Computed values

| formula | space group | case | functional | remark | result | observed |
|---|---|---|---|---|---|---|
| Al2Au3Ir5Mn4 | P4mm | - | DFT (r2SCAN) | - | highest magnetic moment on any atom 3.93 μB; saturation magnetization 0.00 T; Fermi-level spin polarization magnitude 0.00 %; energy by which FM order is favored over the best competing order -150 meV per magnetic atom | - |
| FO2V | C2/c | - | r²SCAN+U+rVV10 | - | formation energy per atom -2.4 eV atom⁻¹ | - |
| B4Co11Sc3 | P6/mmm | - | DFT (r2SCAN) | - | cell volume per atom 11 Å^3/atom | - |
| As2Br2Cd2Si | I-42d | (101) face | r²SCAN+rVV10 | perhaps lowered by a distortion | surface energy 0.5 J m⁻² | - |
| Cs2H6KY | P21 | - | DFT (r2SCAN) | - | ρ_calc 3.17 g/cm^3; energy relative to competing phases 38 meV atom⁻¹; cohesive energy (E_coh) 2.44 eV atom⁻¹ | - |
| Be8Cu4HPt4 | P4mm | spin-paired calculation | DFT (r2SCAN) | - | formation energy per atom -0.4 eV atom⁻¹ | - |
| CoMnO4 | Pmm2 | - | r²SCAN+U+rVV10 | - | bulk modulus 95 GPa | - |
| Pt2Bi3 | R-3c | (0001) surface, slab: large | RPBE | - | ΔE_H (RPBE) 0.35 eV; DFT-RPBE OOH adsorption energy 3.95 eV; difference in adsorption energy (H minus OOH) calculated with the RPBE functional -3.59 eV | - |
| Si3Zn2Zr3 | Pmma | (001) face | DFT (r2SCAN) | - | work function 4.0 eV | - |
| C8Cs | Fddd | - | DFT (r2SCAN) | - | net magnetic moment μ 0.0 μ_B/atom | - |
| BrCu | P6222 | - | HSE06+D3 | - | cell volume per atom 20 Å^3/atom | BrCu (F-43m): volume 23.09 Å³/atom (diffraction) |
| WC-type NNb | P-6m2 | - | DFT (r2SCAN) | - | average surface energy of the equilibrium crystal shape 3.03 J m⁻²; flatness of the Wulff polyhedron 1; elongation of the equilibrium morphology 1.12; Wulff shape sphericity Ψ 0.98; formation energy E_f of 5 nm NPs -1.079 eV atom⁻¹ | - |